Computed values

Calculations on SbGa3P2As2 (P3m1) (at 4 GPa) with GGA-PBEsol yield a volume of 22.4 Å³ per atom. With GGA-PBEsol, we obtain for L12 Ni3Sn (+1.5% equibiaxial strain in (001)) a volume of 12.6 Å³ per atom. As measured, unstrained Ni3Sn (Pm-3m) has a volume of 13.03 Å³/atom (diffraction). With r²SCAN, we obtain for gallium(III) antimonide (C2/m) a volume of 29.1 Å³ per atom. With PET-OMAD-S+D3(BJ) (machine-learned potential), we obtain for ordered As2Se1.5Te1.5 (Cm) (-2% equibiaxial strain in (100)) a volume of 23.0 Å³ per atom. Calculations on ordered CsZnAs0.5Sb0.5 (P-6m2) with WC yield a volume of 33.1 Å³ per atom. With r2SCAN+D3(BJ), we obtain for CdTlF6 (P-1) a volume of 15.4 Å³ per atom. Calculations on NaO3 (P21) (at 10 GPa) with AM05 (remark: doubtful: the cells may differ in a second way, such as a distortion that only some of them made, so their differences needn't come from the stated change) yield a volume of 10.1 Å³ per atom. When NaO3 (Imm2) at ambient pressure is measured, the volume is 13.33 Å³/atom (diffraction). Calculations on cubic BAs (F-43m) (+1% uniaxial strain along [001]) with GGA-PBEsol yield a volume of 13.7 Å³ per atom. In the lab, unstrained BAs (F-43m) shows a volume of 13.63 Å³/atom (diffraction).